DFT results

According to DFT-PBEsol, BaAg2SnSe4 (I222) (+3% uniaxial strain along [001]) has a volume of 27.6 Å³/atom. In the lab, unstrained BaAg2SnSe4 (I222) shows a volume of 27.81 Å³/atom (298 K, diffraction).
At the DFT-PBEsol level, ordered ZnTe0.25Se0.75 (P-43m) shows a volume of 23.7 Å³/atom.
At the DFT-PBEsol level, W3MoO12 (P4/mmm) shows a volume of 13.7 Å³/atom.
At the PET-MAD-S 1.6 (machine-learned potential) level, YSc2N3 (P4/mmm) (-1.5% biaxial strain in the (100) plane) shows a volume of 12.2 Å³/atom.
At the r2SCAN+D3(BJ) level, CdSnO2 (P2_1/m) shows a volume of 16.8 Å³/atom.
According to PBE+D3, ordered AlTe0.25Se0.25S0.5 (P3m1) has a volume of 24.9 Å³/atom.
At the PET-OMat-S (machine-learned potential) level, hcp Co (P6_3/mmc) (-0.8% biaxial strain in the (0001) plane) shows a volume of 10.6 Å³/atom. In experiments on unstrained Co (P63/mmc), the volume is 11.07 Å³/atom (diffraction).
According to GFN1-xTB (tight binding), 10H-SiC (P3m1) (+2.4% uniaxial strain along [1-100]) has a volume of 11.4 Å³/atom. Experiment gives unstrained SiC (P3m1) a volume of 10.34 Å³/atom (diffraction).
At the PET-OMat-S+D3(BJ) (machine-learned potential) level, InGa5P6 (Cm) (+3% biaxial strain in the (001) plane) shows a volume of 21.7 Å³/atom.
According to DFT-PBE, CdC6 (P6/mmm) (at 6 GPa) has a volume of 13.1 Å³/atom.
According to MACE-MPA-0 (machine-learned potential), ordered In0.5Ga0.5Se0.5Te0.5 (Cm) (-1% biaxial strain in the (100) plane) has a volume of 25.9 Å³/atom.
According to MACE-MPA-0 (machine-learned potential), NaSnNbBiO6 (F-43m) has a volume of 15.2 Å³/atom.
At the DFT (r2SCAN) level, Ge2Sb2Se2Te3 (Cm) shows a volume of 29.7 Å³/atom.
At the DFT (r2SCAN) level, NaLaZr2O6 (Fm-3m) shows a volume of 14.0 Å³/atom.
According to DFT (LDA), tetragonal BaTiO3 (P4mm) has a volume of 12.4 Å³/atom. Measurements on it find a volume of 12.86 Å³/atom (diffraction).
According to DFT-PBE, Zr5AlSb3 (P63/mcm) has a volume of 21.4 Å³/atom.
At the CHGNet 0.3.0+D3(BJ) (machine-learned potential) level, ordered ZrGe0.5Si0.5O4 (P3) shows a volume of 24.1 Å³/atom.
At the DFT (r2SCAN) level, Li2CdSiS4 (I-4) (-2% uniaxial strain along [001]) shows a volume of 20.9 Å³/atom.
According to PET-OMAD-S (machine-learned potential), TaW6 (Fmmm) has a volume of 15.9 Å³/atom.
At the MACE-MPA-0 (machine-learned potential) level, Ba2TiRuO6 (C2/m) shows a volume of 13.8 Å³/atom.
At the DFT-PBEsol level, Fe2Co3Ni3 (P4mm) shows a volume of 10.6 Å³/atom.
At the DFT (r2SCAN) level, cubic perovskite SrNbO3 (Pm-3m) (-0.5% uniaxial strain along [110]) shows a volume of 13.1 Å³/atom. Experimentally, unstrained SrNbO3 (Pnma) has a volume of 13.07 Å³/atom (diffraction).
At the DFT (r2SCAN) level, ordered ZnS0.625Se0.375 (P3m1) (+1% uniaxial strain along [1-100]) shows a volume of 20.8 Å³/atom.
According to EAM (force field), B2 NiAl has a volume of 11.4 Å³/atom. In the lab, it shows a volume of 11.96 Å³/atom (diffraction).